Calculated properties

tetragonal Hf2ZrCN2 (I4/mmm, No. 139) was studied in PET-OMat-S (machine-learned potential), where its volume per atom equals 12.1 Å³ per atom.
VTiTe4 (P2/m) was studied in MACE-MPA-0 (machine-learned potential) (remark: doubtful: it includes the strain energy of another functional's geometry), where its ΔE_f equals -0.53 eV atom⁻¹.
Within vdW-DF-cx, monoclinic W4S3Te5 (Pm, No. 6) is found to have a volume per atom of 23.8 Å³ per atom.
Within DFT (LDA), 1T-HfS2 (+1.5% isotropic strain within the (0001) plane) is found to have an effective mass of electrons of 0.59 mₑ.
Within DFT-PBE, monoclinic SnMoSe4 (P2/m, No. 10) is found to have a calculated VBM–CBM gap of 0.00 eV.
beta-Sn3N4 (P63/m) was studied in HSE06@PBE, where its calculated lowest direct band-gap energy E_dir equals 1.306 eV. When Sn3N4 (γ, spinel, Fd-3m) is measured, the band gap is 1.55 eV.
A two-dimensional (2D) nanosheet of MoSeTe was studied in DFT-r2SCAN, where its calculated VBM–CBM gap equals 1.53 eV.
Within DFT-PBEsol, rocksalt PbSe (Fm-3m, No. 225) (-1% isotropic strain within the (001) plane) is found to have a lowest optical phonon frequency at Γ (imaginary shown as negative) of 51.38 cm^-1.
hexagonal Ga2ScBN4 (P-6m2, No. 187) was studied in rev-vdW-DF2, where its mass per unit volume equals 3.452 g/cm³, its average nearest-neighbor distance ⟨d_NN⟩ equals 1.842 Å, its unit-cell parameter a equals 3.188 Å, its unit-cell edge length c equals 13.73 Å and its average distance from the Sc site to its 3 nearest neighbors equals 1.841 Å.
orthorhombic GaAl5As6 (Pmm2, No. 25) (-1% axial strain in the [010] direction) was studied in DFT-PBEsol, where its volume per atom equals 22.8 Å³ per atom.
Al2GaAs3 (I-4m2) was studied in SCAN, where its volume per atom equals 22.8 Å³ per atom.
Within rev-vdW-DF2, tetragonal H2O (P42nm, No. 102) (+3.6% axial strain in the [001] direction) is found to have a volume per atom of 6.2 Å³ per atom. When unstrained H2O (R-3) is measured, the volume is 8.32 Å³/atom (diffraction).
orthorhombic FeIrNi2 (Pmm2, No. 25) (+1.5% axial strain in the [010] direction) was studied in DFT-PBE, where its total magnetic moment per atom equals 1.05 Bohr magnetons per atom.
Within DFT-r2SCAN, orthorhombic HfZr2GeO8 (Amm2, No. 38) (P = 3 GPa) is found to have a unit-cell parameter a of 3.567 Å, a b lattice parameter of 6.861 Å, a unit-cell edge length c of 10.58 Å, a mass per unit volume of 7.204 g/cm³, an average nearest-neighbor distance ⟨d_NN⟩ of 1.955 Å and a shortest Zr–neighbor distance in the first coordination shell of 1.921 Å.
Within PBE+D3(BJ), Al4SeS3 (P3m1) is found to have an elastic modulus C13 of 9.78 GPa, an elastic modulus C33 of 38.73 GPa, an elastic modulus C44 of 8.97 GPa and a VRH Poisson's ratio of 0.250.
monoclinic Co3Sn2O8 (P21/c, No. 14) was studied in DFT-r2SCAN, where its total magnetic moment per atom equals 0.69 Bohr magnetons per atom.
rhombohedral InGaPAs (R3m, No. 160) was studied in SevenNet-0 (machine-learned potential), where its lowest optical phonon frequency at Γ (imaginary shown as negative) equals 64.38 cm^-1.
Within PET-MAD-S 1.6 (machine-learned potential), trigonal Mg3Bi2 (P-3m1, No. 164) (constrained to the Mg3Sb2 lattice) is found to have a lowest optical phonon frequency at Γ (imaginary shown as negative) of 63.69 cm^-1.
Within DFT-PBEsol, hexagonal IrCo3 (P-6m2, No. 187) (+2% isotropic strain within the (0001) plane) is found to have an out-of-plane strain ε_⊥ for the (0001) orientation of -1.358 %.
orthorhombic Ca2ZrGeO6 (Amm2, No. 38) was studied in DFT-PBEsol, where its effective mass of electrons equals 0.42 mₑ.
Within DFT (LDA), MnFe2Pd4Pt5 (Pmm2) is found to have a total magnetic moment per atom of 1.05 Bohr magnetons per atom.
Within DFT-PBEsol, SiSn (Pmma) (-2.4% biaxial strain in the (001) plane, other dimensions held) (remark: without LO-TO splitting) is found to have an ω_max(Γ) of 446 cm^-1.
monoclinic W3MoGeSi7 (Cm, No. 8) was studied in DFT-r2SCAN, where its ΔE_f equals -0.29 eV atom⁻¹.
trigonal Al3As2P (P3m1, No. 156) was studied in DFT-PBEsol, where its volume per atom equals 22.1 Å³ per atom.